First-principles data

Crystal & Space group & Case & Functional & Bulk modulus [GPa] & experiment \\
\hline
Cd₃HgS₂Te₂ & R3m & - & PET-OMAD-S (machine-learned potential) & 47 & - \\
YHTe₂ & P2₁/m & - & rVV10 & 23 & - \\
CdIn₂S₄ (cadmium thioindate) & I-4 & - & DFT-PBEsol & 30 & CdIn2S4 (Fd-3m): bulk modulus = 78 GPa (powder, high-pressure X-ray diffraction) \\
NbMo7 & I4/mmm & - & PET-OMat-S (machine-learned potential) & 238 & - \\
Co₄Al₃Sn & P4/mmm & - & DFT-PBEsol & 185 & - \\
YIrH6 & R-3m & - & DFT (LDA) & 95 & - \\
Co₂GaGe₂ & P-3m1 & - & SevenNet-l3i5 (machine-learned potential) & 125 & - \\
H2As2ZrO6 & P-3 & - & rVV10 & 35 & - \\
ordered Ta₀.₅Nb₁.₅Mn & Fmm2 & - & DFT-HSE06 & 136 & - \\
ScGaAl2N4 & Pmm2 & - & PET-OMAD-S (machine-learned potential) & 176 & - \\
PbSiTe₃ & P-31m & - & rVV10 & 28 & - \\
BaSrMg2 & P4/mmm & - & DFT-r2SCAN & 18 & - \\
Ga3SbN3As & P3m1 & - & MACE-MPA-0 (machine-learned potential) & 69 & - \\
LuNi₄Al & F-43m & - & DFT-PBEsol & 166 & - \\
Sr₃In₂SnGe & Imm2 & - & DFT-PBEsol & 38 & - \\
ScZrZn & P4/nmm & - & SevenNet-l3i5 (machine-learned potential) & 84 & - \\
NaZn₂GaO₄ & I-42m & - & DFT-PBEsol & 114 & - \\
Gd6Ga2CO & Fm-3m & - & MACE-MPA-0 (machine-learned potential) & 83 & - \\
Ti₂Cu₂C & R-3m & - & MACE-MPA-0 (machine-learned potential) & 132 & - \\
BaCuAs & P-6m2 & - & DFT-r2SCAN & 57 & - \\
HfNi₄Pt & F-43m & - & SevenNet-l3i5 (machine-learned potential) & 200 & - \\
Hf₂AlO & P6₃/mmc & - & MACE-MPA-0 (machine-learned potential) & 148 & - \\
Bi₂O₂Se (bismuth oxyselenide) & I4/mmm & under 5 GPa & DFT-r2SCAN & 110 & - \\
SrCaAu2Al2 & P-3m1 & - & SevenNet-0 (machine-learned potential) & 46 & - \\
V4CrMo5 & Amm2 & - & MACE-MPA-0 (machine-learned potential) & 281 & - \\
ScZrO & P4/nmm & - & DFT-HSE06 & 133 & - \\
K₃RbBeAs₂ & R3m & - & SevenNet-l3i5+D3(BJ) (machine-learned potential) & 17 & - \\
ordered InP₀.₂As₀.₈ & R3m & - & PET-OMAD-S+D3(BJ) (machine-learned potential) & 60 & - \\
Hf2GeN4 & I-42d & - & DFT-PBEsol & 163 & - \\
B₃N₂P & R32 & - & GFN1-xTB (tight binding) & 62 & - \\
ScInN2 & Pmm2 & - & PET-OMat-S (machine-learned potential) & 177 & - \\
Ba₂GaNbO₆ & Fm-3m & - & DFT-r2SCAN & 170 & - \\